LiAlMo2O8 (P-1): calculated and measured properties

Density. Calculations give 3.88 g/cm³ with HSE06, 4.02 g/cm³ with HSEsol, 4.01 g/cm³ with r2SCAN+rVV10 and 3.92 g/cm³ with r²SCAN. Experiment gives 3.9 g/cm³ (single crystal) and 3.81 g/cm³ (single crystal, X-ray density, X-ray diffraction).

Volume. Calculations give 12.21 Å³/atom with r2SCAN+rVV10, 12.63 Å³/atom with HSE06, 12.17 Å³/atom with HSEsol and 12.48 Å³/atom with r²SCAN. Experiment gives 12.83 Å³/atom (diffraction).